Calculated properties

Task: estimate the SevenNet-0 (machine-learned potential) result for melilite-type Be2Y2SiO7.
Answer: V/N 11 Å³/atom
When it is measured, the volume is 10.50 Å³/atom (diffraction).

Q: What does r2SCAN give for BaRh2Zn (space group R-3m)?
A: The V/N is 24 Å³/atom.

Q: What does r2SCAN+D3(BJ)-ATM give for FrRbO4 (space group C2/m)?
A: The V/N is 21 Å³/atom.

Q: What does PBEsol give for barium indium oxide (Ba4InO) (space group I41/a, no. 88)?
A: The V/N is 42 Å³/atom.